Crystal & Symmetry & System & Theory & V/N [Å^3/atom] & expt. \\
\hline
ZnMnPd$_{6}$ & P4/mmm & - & optPBE-vdW & 15 & - \\
SrVF$_{6}$ & R$\bar{3}$m & - & DFT-PBEsol & 13 & - \\
MgCd3Se4 & C2/m & +1% uniaxial strain along [100] & DFT-HSE06 & 22 & - \\
Ti$_{2}$MnIr$_{2}$PdGa$_{2}$ & P$\bar{4}$m2 & - & DFT-PBEsol & 14 & - \\
Co$_{2}$NiSi$_{2}$ & R3m & - & DFT-PBEsol & 11 & - \\
CaH$_{2}$ & P4/nmm & - & DFT-HSE06 & 12 & CaH2 (Pnma): volume 12.25 Å³/atom (150 K, diffraction) \\
ordered Ba$_{0.25}$Ca$_{0.75}$O & Cmmm & - & DFT-PBEsol & 15 & - \\
Co$_{3}$CuAl$_{2}$ & P3m1 & 6 GPa & MACE-MPA-0 (machine-learned potential) & 12 & - \\
Ru6Sn5P & Immm & - & PET-OMat-S (machine-learned potential) & 16 & - \\
vacancy-ordered double perovskite K$_{2}$OsBr$_{6}$ & - & uniaxial strain ∥ [111]: +1% & DFT-r2SCAN & 31 & unstrained K2OsBr6 (Fm-3m): volume 30.35 Å³/atom (diffraction) \\
hexagonal Be$_{3}$N$_{2}$ & - & +1.5% (0001) biaxial strain & rMS-RPBEl & 7 & unstrained Be3N2 (Ia-3): volume 6.75 Å³/atom (diffraction) \\
Fe$_{2}$Co$_{2}$Ga & R$\bar{3}$m & - & DFT-r2SCAN & 12 & - \\